Formula  Symmetry  Case  experimental value  Functional  Remark  Result
B1 VC  -  -  volume = 9.14 Å³/atom (diffraction)  LAK  -  volume per atom 9.1 Å3/atom
Ca5CdO6  Cm  +1.5% [100] uniaxial strain, lateral dimensions fixed  -  DFT (PBEsol)  -  mean nearest-neighbor separation 2.270 Å; smallest first-neighbour distance of calcium 2.265 Å; longest Ca bond length in the first coordination shell 2.423 Å
PbReS2Se2  P3m1  at 3 GPa  -  DFT-LDA  -  density of states within about 0.2 eV of the Fermi energy 0.890 states/eV per atom
AlTaO4  C2/m  uniaxially strained by -1% along [010]  -  DFT (PBE)  -  calculated minimum direct band gap 4.423 eV
MnZnO2  Cm  -  -  PET-OMat-S (machine-learned potential)  doubtful  elastic Debye temperature θ_D 370.7 K
ordered AlAs0.125P0.125Sb0.75  Amm2  shear strain of +1.8% between the [001] and [100] directions  -  r2SCAN meta-GGA  doubtful  direction-averaged hole mass m_h (harmonic mean) 0.338 m0
PbFCl-type CaHBr  -  (001) biaxial strain, ε_∥ = +2%, ε_⊥ = 0  -  r2SCAN+D3(BJ)  -  calculated E_g 4.44 eV
ScAu2FeO4  P-3m1  -  -  r2SCAN meta-GGA  not the ground state; doubtful: it includes the strain energy of another functional's geometry  ΔH_f -1.74 eV per atom